NaCr5Se8 [P-1]
functional: r2SCAN
ρ: 5.23 g/cc
formation energy ΔE_cp relative to the most competing phases: 35 meV per atom
cohesive energy per atom: 3.64 eV/atom
density of states at the Fermi level: 0.04 per eV per atom

Be2(BO3)(HF2) [R32]
functional: r2SCAN
cell volume per atom: 12.2 A^3/atom

Ni2RuSe6 [Pbca]
functional: r2SCAN
formation energy per atom: -0.39 eV/atom

KB2H7 [C2]
functional: DD-r²SCANH
calculated energy band gap: 9.94 eV

Li3BO3 [R3m]
functional: HSE06
calculated energy band gap: 6.80 eV

MnVO4 [C2/c], element: Li
functional: the filling of voids (r²SCAN+U), in part estimated by learned potentials
energy above competing phases after full Li insertion: -4 meV per atom

CsHgOF [P21/m]
functional: HSE06
magnetization M: 0.00 μ_B/atom

GdZnAl [P63/mmc]
functional: r2SCAN
magnetization M: 2.53 μ_B/atom

Na2CaBi2O5 [P1]
functional: HSE06
calculated energy band gap: 2.89 eV

PbSbO2Cl [Cmcm]
functional: r²SCAN+U
magnetization M: 0.00 μ_B/atom

Cs4Cu2Fe4O9 [P-1]
functional: r²SCAN+rVV10
ρ: 4.80 g/cc
cohesive energy per atom: 4.55 eV/atom

Fe2Hg3Se2 [I4/mmm]
functional: r2SCAN
formation energy per atom: -0.20 eV/atom

MoBO4 [I4_1/amd]
functional: r2SCAN
magnetization M: 0.00 μ_B/atom

CsRbSr2F6 [R3]
functional: G₀W₀@r²SCAN
minimum direct G0W0 band gap (r2SCAN starting point): 9.98 eV
E_g,dir − E_g (G0W0 on r2SCAN): 0.05 eV

Ti3O [Cmmm]
functional: r2SCAN
magnetization M: 0.00 μ_B/atom

Lu2ZnTiO6 [P2_1/c]
functional: r²SCANh
formation energy per atom: -3.29 eV/atom

LiLuO2 [I4_1/amd]
functional: HSE06
calculated direct band gap: 5.90 eV

CaIrSn3 [I4mm]
functional: PBE
cell volume per atom: 25.8 A^3/atom

Zr2CN [R-3m]
functional: r2SCAN
ρ: 6.88 g/cc
cohesive energy per atom: 7.47 eV/atom
density of states at the Fermi level: 0.25 per eV per atom

Co6NiRh [Fm-3m]
functional: r2SCAN
ρ: 9.43 g/cc
formation energy ΔE_cp relative to the most competing phases: 29 meV per atom
cohesive energy per atom: 4.79 eV/atom
density of states at the Fermi level: 0.67 per eV per atom

Co3OF4 [Cmcm], u: 7.2, double counting: following, kelvin: 600
functional: PBEsol+DMFT at 600 K with U = 7.2 eV, paramagnetic
gap in the paramagnetic DMFT spectral function: 4.4 eV
largest screened local moment along one axis from paramagnetic DMFT: 2.9 μB
largest DMFT instantaneous local moment m_inst along the spin quantisation axis: 2.93 μB

MgBe5P4 [P2/m]
functional: r2SCAN
cell volume per atom: 13.8 A^3/atom

NbCrB4 [P6/mmm], non-spin-polarized
functional: r2SCAN
shear modulus: 201 GPa
Young's modulus of elasticity: 494 GPa

α-PbF2 [Pnma]
functional: r2SCAN
ρ: 8.50 g/cc
formation energy ΔE_cp relative to the most competing phases: -196 meV per atom
cohesive energy per atom: 4.08 eV/atom
experimental value: density 8240 kg/m³ (orthorhombic, 298 K), cohesive energy 244.2 kcal/mol (PbCl2 type)

KSi2As3 [C2/m]
functional: r2SCAN
bulk modulus: 29 GPa

Ca2CuZn2P3 [P6_3/mmc]
functional: HSE06
calculated energy band gap: 0.95 eV

Sr2HfTiO6 [R-3]
functional: r²SCANh
formation energy per atom: -3.56 eV/atom

ThNi2H4 [P6/mmm]
functional: r2SCAN
ρ: 8.82 g/cc
formation energy ΔE_cp relative to the most competing phases: 217 meV per atom
cohesive energy per atom: 3.73 eV/atom
density of states at the Fermi level: 0.72 per eV per atom

Cs2O [P4_2/nmc]
functional: PBE
cell volume per atom: 33.9 A^3/atom
experimental value: Cs2O (R-3m): volume 33.10 Å³/atom (diffraction)

VCoB [Pnma]
functional: r2SCAN
shear modulus: 160 GPa
Young's modulus of elasticity: 404 GPa

LiMn3S4 [I-42m]
functional: r2SCAN
cell volume per atom: 20.6 A^3/atom

Ba2YPaO6 [Fm-3m]
functional: HSE06
calculated direct band gap: 5.56 eV